{"formula": "ordered LiZnAs0.5P0.5", "sg": "P-4m2", "xc": "LDA", "remark": "doubtful", "static permittivity": 15.9}
{"formula": "B3CsH3", "sg": "Fm-3m", "xc": "GGA-PBEsol", "static permittivity": 5.4}
{"formula": "rock-salt CsF", "sg": "Fm-3m", "xc": "GGA-PBEsol", "static permittivity": 10.0, "observed": "static permittivity 8.08 (293 K)"}
{"formula": "ordered Al0.25Ga0.75N", "sg": "Pm-3m", "xc": "GGA-PBEsol", "remark": "doubtful", "static permittivity": 41.1}
{"formula": "Ba2SeSO6", "sg": "Pm", "xc": "GGA-PBEsol", "static permittivity": 9.7}
{"formula": "Y4AsO4Cl", "sg": "P2/m", "xc": "GGA-PBE", "remark": "doubtful", "static permittivity": 16.1}
{"formula": "lutetia (Lu2O3)", "sg": "R-3c", "xc": "r²SCAN", "static permittivity": 14.3, "observed": "Lu2O3 (Ia-3): static permittivity 12.9 (293 K, at 0.5 to 1.5 MHz)"}
{"formula": "ordered Sn0.25Ge0.25Si0.5O2", "sg": "Pmmm", "xc": "GGA-PBEsol", "static permittivity": 21.1}
{"formula": "ordered Zn0.5Cd0.5In2O4", "sg": "F-43m", "xc": "GGA-PBEsol", "remark": "doubtful", "static permittivity": 11.4}
{"formula": "Sn3GeS6Se2", "sg": "P1", "xc": "GGA-PBEsol", "static permittivity": 10.5}
{"formula": "CsH6KRbSc", "sg": "F-43m", "xc": "GGA-PBE", "static permittivity": 13.5}
{"formula": "cubic boron antimonide", "xc": "GGA-PBE", "remark": "doubtful", "static permittivity": 12.1}
{"formula": "zinc-blende ZnS", "sg": "F-43m", "xc": "PBE+U+D3(BJ)", "static permittivity": 8.7, "observed": "static permittivity 8.37 (cubic (-43m))"}
{"formula": "AsBr3CaSr2", "sg": "P4/mmm", "xc": "GGA-PBEsol", "remark": "doubtful", "static permittivity": 12.1}
{"formula": "GeSn2Si3N8", "sg": "Pm", "xc": "GGA-PBEsol", "static permittivity": 10.8}
{"formula": "ordered Mg0.5Cd0.25Zn0.25O", "sg": "P3m1", "xc": "GGA-PBE", "remark": "doubtful", "static permittivity": 8.7}
{"formula": "HfO8SiTiZr", "sg": "I-4m2", "xc": "GGA-PBE", "static permittivity": 18.0}
{"formula": "cubic strontium stannate", "sg": "Pm-3m", "xc": "GGA-PBE", "remark": "doubtful", "static permittivity": 90.0, "observed": "SrSnO3 (Pnma): static permittivity 12 (ceramic)"}
{"formula": "ordered CdAs0.5P1.5", "sg": "C2", "xc": "GGA-PBEsol", "remark": "doubtful", "static permittivity": 16.6}
{"formula": "Mg2STe", "sg": "P3m1", "xc": "GGA-PBEsol", "static permittivity": 8.0}
{"formula": "rhombohedral potassium niobium oxide", "sg": "R3m", "xc": "GGA-PBE", "static permittivity": 27.7, "observed": "KNbO3 (perovskite, Amm2): static permittivity 700 (298 K)"}
{"formula": "ordered ScTa0.5Nb0.5O4", "sg": "P2", "xc": "GGA-PBE", "static permittivity": 26.7}
{"formula": "YScInN3 (yttrium scandium indium nitride)", "sg": "Pmmm", "xc": "GGA-PBEsol", "remark": "doubtful", "static permittivity": 95.2}
{"formula": "defect chalcopyrite ZnGa2Se4", "sg": "I-4", "xc": "GGA-PBEsol", "static permittivity": 11.0}